DFT results

Crystal & Symmetry & System & observed & Theory & Remark & Highest phonon wavenumber at q = 0 (without LO–TO splitting) [cm-1] \\
\hline
ordered In₀.₅Al₀.₅P₀.₅Sb₀.₅ & Pmm2 & uniaxial [001] strain of -3% & - & PET-OMAD-S+D3(BJ) (machine-learned potential) & without LO-TO splitting & 396 \\
HgCd₂S₂Se & P3m1 & under biaxial strain of -0.8% in the (0001) plane & - & PET-OMAD-S (machine-learned potential) & without LO-TO splitting & 284 \\
NiFeSi₂O₆ & R3̄ & - & - & MACE-MPA-0 (machine-learned potential) & without LO-TO splitting & 998 \\
Sr₃PCl₃ & Pm3̄m & in the Ca₃PCl₃ lattice & - & PET-OMat-S (machine-learned potential) & without LO-TO splitting & 284 \\
Cu₄MgS₅ & I4̄ & - & - & PET-MAD-S 1.6 (machine-learned potential) & without LO-TO splitting & 349 \\
SiC & P6₃/mmc & - & SiC (3-layer polytype, F-43m): highest zone-centre phonon 795 cm⁻¹ (Raman) & r2SCAN+rVV10 & without LO-TO splitting & 1023 \\
ordered NiS₀.₅Se₀.₅ & P3m1 & - & - & SevenNet-0 (machine-learned potential) & without LO-TO splitting & 351 \\
TlBiS2 & R-3m & -1.2% uniaxial strain along [11-20] & - & LDA & without LO-TO splitting & 243 \\